Calculated properties

formula & space group & case & theory & computed band gap [eV] & observed \\
\hline
ordered In0.5Ga0.5Sb & P3m1, No. 156 & - & SCAN & 0.00 & In0.5Ga0.5Sb (alloy, F-43m): band gap = 0.34 eV \\
Sc2Ta2GaAs & F222 & (110) surface, 4.5 Å film & DFT (r2SCAN) & 0.00 & - \\
Bi1 S2(001) slab & C2/m, No. 12 & film thickness 22.0 Å & DFT-PBEsol & 1.11 & Bi1 S2 (monoclinic high-pressure phase, C2/m): band gap = 1.1 eV (powder, UV-Vis-NIR spectroscopy) \\
O4 Si1 Zr1 & I-4m2, No. 119 & - & DFT-PBEsol & 3.37 & O4 Si1 Zr1 (phase not stated): band gap = 6.5 eV (approximate) \\
Ga5P2As3 & R3m & (11-20) surface, 4.0 Å film & DFT (LDA) & 1.62 & bulk GaAs0.6P0.4 (alloy, F-43m): band gap = 1.91 eV (300 K) \\
O5 Pb2 S1 Ti2 & Amm2, No. 38 & - & DFT-PBE & 1.70 & - \\
ordered Hf0.5Zr0.5S3 & Pm, No. 6 & - & DFT-PBE & 1.00 & - \\
O2 Sn1 & - & (110)-cut slab, thickness ≈ 7 Å, Hf substituted for the outermost Sn & HSEsol & 3.12 & - \\
Cu2InGaW4O16 & C2 & - & HSE03 & 1.40 & - \\
ordered Sn0.5Ge0.5Se & Pmc21, No. 26 & 2D sheet, layer count 3 & HSE06@PBE & 1.03 & - \\
MgV2O6 & C2/m & - & BLYP & 2.52 & - \\
MgZn4O5 & I4/mmm & - & DFT (r2SCAN) & 1.95 & Mg0.2Zn0.8O (wurtzite, P63mc): band gap = 3.58 eV (film, 300 K, UV-Vis transmittance and reflectance) \\